DFT results

| formula | symmetry | theory | formation energy [eV/atom] | observed |
|---|---|---|---|---|
| C10H17BN4O5 | P21 | r²SCAN+rVV10 | -0.4 | - |
| CoGa3 intermetallic | Pnma | r2SCAN | -0.1 | CoGa3 (P42/mnm): formation enthalpy -117.6 kJ/mol (powder, 298 K, direct synthesis calorimetry) |
| RbTl2PuI6 (rubidium thallium plutonium iodide) | R3 | r²SCAN+rVV10 | -1.2 | - |
| CaMgCu2 intermetallic | Pnma | r2SCAN | -0.1 | - |
| Pt3AlSi5 (platinum aluminum silicide) | C2/c | r2SCAN | -0.6 | - |
| Cs4TeO5 | I4 | r2SCAN | -1.5 | - |
| Ag2PuO4 (silver plutonium oxide) | P2/m | r2SCAN | -1.6 | - |
| GdDyZn2As2O2 | P4mm | r2SCAN | -2.0 | - |
| CsBe2GaF8 (cesium beryllium gallium fluoride) | R-3m | r2SCAN | -3.2 | - |
| FeNi2Rh9 intermetallic | P4/mmm | r2SCAN | 0.0 | - |
| SrZn2As2 (strontium zinc arsenide) | Pnma | r2SCAN | -0.8 | - |
| TlCaTiCl6 (thallium calcium titanium chloride) | C2/c | r²SCAN+U+rVV10 | -2.0 | - |
| NbFeNiGa intermetallic | I-4m2 | r2SCAN | -0.2 | - |
| ScRuSn4 intermetallic | I4/mcm | r2SCAN | -0.3 | - |
| K2Ti2Sn2O7 (potassium titanium tin oxide) | P-3m1 | r2SCAN | -2.5 | - |
| GdCr4Al8 intermetallic | I4/mmm | r2SCAN | -0.3 | - |
| LaPdPtSi2 (lanthanum palladium platinum silicide) | P4/nmm | r2SCAN | -1.1 | - |
| K2Fe2NpO6 | Cm | r²SCAN+U | -2.2 | - |
| CrFe14Al | P4/mmm | r2SCAN | 0.0 | - |
| NbPt6In intermetallic | P4/mmm | r2SCAN | -0.6 | - |
| Ta4Nb3Fe | P4/mmm | r2SCAN | 0.0 | - |
| La2BeSb4 (lanthanum beryllium antimonide) | P-4m2 | r²SCAN+rVV10 | -0.9 | - |
| AcScNpO6 (actinium scandium neptunium oxide) | P-31c | r²SCAN+U | -3.5 | - |
| Nb5Fe intermetallic | Cmmm | r2SCAN | 0.0 | - |